Al2CN2W (R3m)
functional: r2SCAN
G: 139 GPa
elastic modulus: 355 GPa

HgNa2O4Si (I-4)
functional: r2SCAN
G: 24 GPa
elastic modulus: 65 GPa

GeNa2S3Sn (Cm)
functional: r2SCAN
G: 17 GPa
elastic modulus: 42 GPa

TlInS2 (P63/mmc)
functional: r2SCAN
G: 25 GPa
elastic modulus: 66 GPa

Be2Pd (R-3m)
functional: r2SCAN
G: 70 GPa
elastic modulus: 184 GPa

La3YCr4O16 (P-4)
functional: r²SCAN+U
G: 48 GPa
elastic modulus: 130 GPa

NaO2Ta (P2_1/m)
functional: r2SCAN
G: 94 GPa
elastic modulus: 231 GPa

SeZn (P4_2/mnm)
functional: r2SCAN
G: 10.8 GPa
elastic modulus: 30.5 GPa
measured: SeZn (F-43m): shear modulus = 29.1 GPa, Young's modulus = 67.2 GPa (polycrystal, 298 K, chemical vapour deposited)

CrLi6Mg3O12Si2 (P1)
functional: r²SCAN+U
G: 47 GPa
elastic modulus: 119 GPa

AsGa3S3 (Cm)
functional: r²SCAN+rVV10
G: 34 GPa
elastic modulus: 84 GPa

Ag3Mg (R-3m)
functional: r2SCAN
G: 26 GPa
elastic modulus: 72 GPa

ordered Ta0.5Nb0.5B2 (P6/mmm)
functional: r2SCAN
G: 212 GPa
elastic modulus: 518 GPa

ordered CdSe0.25S0.75 (Pmn2_1)
functional: r²SCAN+rVV10
G: 15 GPa
elastic modulus: 42 GPa

GeLiMgN5Si2 (P2_1)
functional: r2SCAN
G: 110 GPa
elastic modulus: 270 GPa

AuLiMn (P4/nmm)
functional: r2SCAN
G: 21 GPa
elastic modulus: 57 GPa

H5Hf4N (R-3m)
functional: r2SCAN
G: 40 GPa
elastic modulus: 112 GPa

LiYSnBi (P4/nmm)
functional: r2SCAN
G: 24 GPa
elastic modulus: 60 GPa

IrO4P (Imma)
functional: r2SCAN
G: 69 GPa
elastic modulus: 176 GPa

Ca2GePbTe4 (Cmmm)
functional: r²SCAN+rVV10
G: 28 GPa
elastic modulus: 71 GPa

AsSiV2 (P-6m2)
functional: PBEsol
G: 65 GPa
elastic modulus: 173 GPa

Cu6Pd3Te5 (I4/mmm)
functional: r²SCAN+rVV10
G: 25 GPa
elastic modulus: 69 GPa

hexagonal GaInO3 (P6_3/mmc)
functional: r2SCAN
G: 83 GPa
elastic modulus: 219 GPa

HfK2O3 (Cmc2_1)
functional: r2SCAN
G: 25 GPa
elastic modulus: 64 GPa

Ca2LuInSe4 (Cmmm)
functional: r2SCAN
G: 28 GPa
elastic modulus: 71 GPa